Calculated properties

With non-SCC DFTB (tight binding), we obtain for keatite (SiO2) (uniaxial strain ε = -4.5% along [110]) a cell volume per atom of 13.5 Å^3/atom. Experiment gives unstrained SiO2 (P41212) a volume of 13.34 Å³/atom (diffraction).
Calculations on Cu2CdSnSTe3 (No. 8) with DFT (PBEsol) yield a cell volume per atom of 27.1 Å^3/atom.
With DFT (r2SCAN), we obtain for K2UO4 (No. 65) a cell volume per atom of 21.3 Å^3/atom. Experiment gives K2UO4 (I4/mmm) a volume of 17.62 Å³/atom (diffraction).
Calculations on EuMg5Ga2 (No. 71) with SevenNet-0 (machine-learned potential) yield a cell volume per atom of 23.6 Å^3/atom.
With hybrid DFT (HSE06), we obtain for Ti2V4MoWSi4 (No. 8) a cell volume per atom of 13.8 Å^3/atom.
Calculations on SnMoS4 (No. 8) with r2SCAN+rVV10 yield a cell volume per atom of 20.3 Å^3/atom.
Calculations on KBiF6 (No. 148) with HISS yield a cell volume per atom of 16.6 Å^3/atom. When KBiF6 (P-4c2) is measured, the volume is 17.33 Å³/atom (diffraction).
Calculations on Mg4Pd3Cd (No. 166) with DFT (PBEsol) yield a cell volume per atom of 16.6 Å^3/atom.
Calculations on UPdSb2 (P4/nmm) with PET-OMat-S (machine-learned potential) (remark: not the ground state) yield a cell volume per atom of 23.0 Å^3/atom.
With DFT (PBEsol), we obtain for Mg3P2O8 (Cmce) (+2% biaxial strain in the (001) plane) a cell volume per atom of 10.1 Å^3/atom. Experimentally, unstrained Mg3P2O8 (P21/c) has a volume of 12.24 Å³/atom (296 K, diffraction).
Calculations on K2GeCl6 (No. 87) with PBEsol+D3 (remark: doubtful) yield a cell volume per atom of 25.0 Å^3/atom.
With DFT (PBEsol), we obtain for Hf5Te4 (I4/m) a cell volume per atom of 23.4 Å^3/atom.
Calculations on Hg3S2Te (No. 8) with DFT (r2SCAN) yield a cell volume per atom of 29.0 Å^3/atom.
With hybrid DFT (HSE06), we obtain for LaYO3 (No. 148) (R-3 ordered phase, 61% dissimilar pairs) a cell volume per atom of 15.9 Å^3/atom.
Calculations on Ga6NP4As (No. 156) with DFT (PBEsol) yield a cell volume per atom of 19.0 Å^3/atom.
Calculations on Sr2SiO4 (No. 139) with rigid-ion Morse (force field) yield a cell volume per atom of 12.5 Å^3/atom.